NbMo₇ (Im3̄m) by MACE-MPA-0 (machine-learned potential) (remark: without LO-TO splitting) -> ω_max(Γ) 252 cm^-1
NaLiClBr (Pmm2) by PBEsol -> cell volume per atom 26.7 A^3/atom
gamma-Si₃N₄ (Fd3̄m) by PET-OMat-S (machine-learned potential) -> cell volume per atom 8.4 A^3/atom [measured: Si3N4 (P63/m): volume 10.39 Å³/atom (150 K, diffraction)]
cubic antiperovskite Fe₃ZnC by PET-OMat-S (machine-learned potential) -> cell volume per atom 10.6 A^3/atom
Cs4CuBr3 (Cmmm) by BLYP+SOC -> isotropic shear modulus μ (Hill approximation) 4.39 GPa, isotropic Young's modulus in the Voigt–Reuss–Hill (VRH) scheme 11.03 GPa, highest Γ-point phonon frequency of the simulation cell 72.41 cm^-1, Poisson's ratio (Hill) 0.258, vL (polycrystal) 2.062 km/s, vt (polycrystal) 1.178 km/s
anatase-type ZrO₂ by RPA@r²SCAN -> total-energy difference E − E_Pnma -0.43 meV/atom
TaHf₃C₄ (Pm3̄m) by PBEsol -> lowest optical phonon frequency at Γ (imaginary shown as negative) 153.2 cm^-1, λe-ph 0.380, electron mean free path at room temperature 10.46 nm
ordered Ga₀.₂₅Al₀.₇₅Sb₀.₂₅As₀.₇₅ (P3m1) by HISS+SOC -> cell volume per atom 24.1 A^3/atom